Simulation summary

According to HSE, CsFr₂Te₂ in R3̄m has a theoretical E_g^dir of 2.13 eV.

At the r²SCAN level, Ca₄OP₂ in I4/mmm shows a density of 2.61 g/cm3, an energy above the convex hull of competing phases of -49 meV atom⁻¹ and a cohesive energy of 4.47 eV/atom.

At the HSE level, TlTbS2 in R-3m (remark: 4f levels left out) shows a theoretical E_g^dir of 3.18 eV.

At the r²SCAN level, Fe₂GaV in Fm3̄m (NM calculation) shows a density of 8.50 g/cm3 and a cohesive energy of 4.34 eV/atom.

At the GGA-PBE level, LaPt in Cmcm shows an enthalpy of formation of -1.2 eV/atom. In experiments on LaPt (Cmcm), the formation enthalpy is -199 kJ/mol (298 K, high temperature calorimetry).

According to GGA-PBE, B₄Ca₅N₆Ni₂ in P4̄m2 (NM calculation) has a density of 3.16 g/cm3, a cohesive energy of 5.42 eV/atom and a D(E_F) of 0.06 per eV per atom.

According to GGA-PBE, hexagonal tantalum disilicide has a shear elastic modulus of 143 GPa and a Young's modulus E of 340 GPa. Experiment gives TaSi2 (P6222) a shear modulus of 151 GPa (295 K, resonant ultrasound spectroscopy) and a Young's modulus of 337 GPa (293 K).

According to HSE, AgGaSiSe4 in I-4 has a theoretical E_g^dir of 2.92 eV.

According to r2SCAN+rVV10, As₃CsMn₂Zn₂ in P4mm has an average volume per atom of 23 Å3/atom.

According to r²SCAN, LuPb₂ in Cmcm (NM calculation) has a theoretical VBM–CBM gap of 0.0 eV.

At the r2SCAN+rVV10 level, Cs₃NaO₁₈Pb₈ in C2/m shows an enthalpy of formation of -1.2 eV/atom.

At the r2SCAN+U+rVV10 level, F₅Mn₂ in P2₁ shows an enthalpy of formation of -2.8 eV/atom.